First-principles data

1. YHf₃N₄ [P6₃/mmc, no. 194], S interstitial defect (Sᵢ): r2SCAN change of the cell's net moment with one S atom added 0.00 μB
2. thallium gallium diselenide (TlGaSe₂) [I4/mcm, no. 140], neutral Ga vacancy (V_{Ga}): r2SCAN+rVV10 change of the net moment by a vacancy 0.00 μB
3. iron ditelluride (FeTe₂) [Pa3̄, no. 205]: r2SCAN volume 25 Å³ per atom; vs experimental value: FeTe2 (Pnnm): volume 21.44 Å³/atom (diffraction)
4. Al₂Ge₂O₇ [C2/c, no. 15]: HSE06 magnetic moment 0.0 μB per atom